Computed values

Q: What does evGW0@r2SCAN give for monoclinic C6H8N2 (No. 14) (at a pressure of 3 GPa)?
A: The computed electronic band gap is 5.17 eV.

Task: estimate the r²SCAN result for rock-salt HgTe (Fm-3m) (at 4 GPa).
Answer: cell parameter a 5.969 angstrom, crystal density 10.25 g/cc, nearest-neighbor distance averaged over all atoms 2.985 angstrom, minimum first-shell coordination distance d_min of Hg 2.985 angstrom, distance from Hg to its farthest first-shell neighbor 2.985 angstrom and volumetric change -6.169 %
Measurements on HgTe (zincblende, F-43m) at ambient pressure find a density of 8.21 g/cm³.

Q: What does r2SCAN-L give for C3Si (Pmma) (+4.5% biaxial strain in the (001) plane, other dimensions held)?
A: The ΔE vs. the undeformed cell is 60.44 meV per atom and the average in-plane stress (σxx + σyy)/2 (tensile > 0) is 24.61 GPa.

Task: estimate the r²SCAN result for rhombohedral SnCdK2Br6 (No. 146).
Answer: ΔHf -1.46 eV per atom

Task: estimate the PBEsol+DMFT result for tetragonal Cu5MnP (No. 123).
Answer: maximum long-time d-shell magnetic moment in the paramagnetic phase 3.637 μB and max. instantaneous d moment 3.736 μB

Task: estimate the CHGNet 0.3.0 (machine-learned potential) result for monoclinic Bi4InAlSe8 (No. 10) ([100] axis strained uniaxially by +2%).
Answer: average volume per atom 27.1 Å³/atom

Task: estimate the PBEsol result for rhombohedral Ga2In5N7 (No. 160).
Answer: B0 145 GPa

Q: What does HISS give for hexagonal SnNiMn (No. 194) (with the lattice vectors of MnNiGe)?
A: The computed electronic band gap is 0.00 eV.

Q: What does PET-OMat-S (machine-learned potential) give for trigonal BiZnBaH (No. 156)?
A: The ΔHf is -0.55 eV per atom.

Q: What does rVV10 give for h-ditungsten trinitride ([0001] axis strained uniaxially by +3.6%)?
A: The electronic density of states near the Fermi level (within about 0.2 eV) is 0.407 states/eV per atom, the ΔE vs. the undeformed cell is 3.907 meV per atom and the tension-positive uniaxial stress is 2.575 GPa.

Task: estimate the HSE06 result for monoclinic Ga5P3As2 (No. 5) (+3.38% shear, axes [010] and [001]).
Answer: nearest-neighbor distance averaged over all atoms 2.376 angstrom, minimum first-shell coordination distance d_min of As 2.435 angstrom and distance from As to its farthest first-shell neighbor 2.470 angstrom

Q: What does PBEsol give for NaAlTiSe4 (I-4)?
A: The B0 is 15 GPa.

Q: What does MACE-MPA-0 (machine-learned potential) give for tetragonal MnPtSrGe2 (No. 119)?
A: The G_VRH is 38.91 GPa, the Hill Young's modulus EH is 100.1 GPa, the C11 is 138.7 GPa, the C12 is 31.17 GPa, the C13 is 63.76 GPa and the C33 is 108.3 GPa.

Task: estimate the PBEsol result for triclinic Sc4AsTeSe3 (No. 2) (ordering with P-1 symmetry, 39% of pairs unlike).
Answer: ΔHf -1.51 eV per atom

Q: What does PBEsol give for rhombohedral Pt4GeTe5 (No. 166)?
A: The electronic density of states near the Fermi level (within about 0.2 eV) is 0.469 states/eV per atom.

Task: estimate the MACE-MPA-0 (machine-learned potential) result for trigonal SnInPd3Ni (No. 156).
Answer: average volume per atom 16.5 Å³/atom

Q: What does r²SCAN give for monoclinic Sr2CdPBi (No. 11)?
A: The hole effective mass mh* harmonically averaged over directions is 0.097 m0.

Task: estimate the PET-OMat-S+D3(BJ) (machine-learned potential) result for orthorhombic HgCu2SiS2Se2 (No. 42) (remark: without LO-TO splitting).
Answer: highest phonon wavenumber at q = 0 (without LO–TO splitting) 467 cm-1

Task: estimate the MEAM (force field) result for tetragonal NiFe4Mn4 (No. 139).
Answer: B0 151 GPa

Q: What does PBEsol+DMFT give for tetragonal NbTl2SCl5 (No. 107)?
A: The maximum long-time d-shell magnetic moment in the paramagnetic phase is 0.000 μB and the max. instantaneous d moment is 1.558 μB.

Q: What does PET-OMat-S (machine-learned potential) give for Bi3Se2S2 (C2/m)?
A: The G_VRH is 6.04 GPa, the Hill Young's modulus EH is 17.04 GPa, the Hill-averaged Poisson ratio is 0.411, the polycrystalline P-wave velocity is 2.483 km/s, the transverse sound velocity vt of the polycrystalline aggregate is 0.965 km/s and the Debye characteristic temperature from elastic data is 103.6 K.

Q: What does HSE06 give for fluorite americium(IV) oxide?
A: The highest spin magnetic moment among all atomic sites is 4.973 μB.

Task: estimate the HSE06 result for monoclinic BiAgCuF8 (No. 8).
Answer: computed electronic band gap 1.48 eV

Task: estimate the r²SCAN result for trigonal Ga2Co3Mn (No. 164) (uniaxially strained by +2.4% along [1-100], zero transverse strain) (remark: doubtful).
Answer: spin polarization near the Fermi level 16.09 %

Q: What does r²SCAN give for cubic VHfF6 (No. 225)?
A: The net spin moment is 0.38 μ_B/atom.

Q: What does r²SCAN give for Ni4Rh5Cu (P4/mmm) (on the lattice of Ni4Pt5Cu)?
A: The nearest-neighbor distance averaged over all atoms is 2.609 angstrom and the mean bond length between the Rh site and its 12 nearest neighbours is 2.655 angstrom.

Q: What does WC give for rhombohedral Co3Mn (No. 166)?
A: The electronic density of states near the Fermi level (within about 0.4 eV) is 1.744 states/eV per atom, the spin polarization near the Fermi level is -19.87 % and the highest spin magnetic moment among all atomic sites is 2.739 μB.
As measured, Co0.75Mn0.25 (alloy, Fm-3m) has an ordered moment of 0.6 μB (for Co, average moment).

Task: estimate the SevenNet-l3i5 (machine-learned potential) result for monoclinic Ir3Si4 (No. 12).
Answer: ΔHf -0.56 eV per atom

Task: estimate the r2SCAN+D3(BJ) result for 1T-SiTe2 (P-3m1) (+3% uniaxial strain along [11-20]).
Answer: cell parameter a 3.751 angstrom, c 6.724 angstrom, crystal density 5.606 g/cc, nearest-neighbor distance averaged over all atoms 2.698 angstrom, minimum first-shell coordination distance d_min of Si 2.698 angstrom and distance from Si to its farthest first-shell neighbor 2.724 angstrom
Experiment gives unstrained SiTe2 (phase not stated) a density of 4.39 g/cm³.

Task: estimate the r²SCAN result for orthorhombic CdMgTe2 (No. 38) ([010] axis strained uniaxially by +1%).
Answer: average volume per atom 35.1 Å³/atom

Task: estimate the PBEsol result for monoclinic In5Pt2Nb4 (No. 10).
Answer: electronic density of states near the Fermi level (within about 0.4 eV) 0.549 states/eV per atom

Task: estimate the HSE03 result for tetragonal BiNiAu6 (No. 123).
Answer: C33 131.2 GPa, C44 14.83 GPa, Hill-averaged Poisson ratio 0.446, polycrystalline P-wave velocity 2.900 km/s, transverse sound velocity vt of the polycrystalline aggregate 0.904 km/s and Debye characteristic temperature from elastic data 116.6 K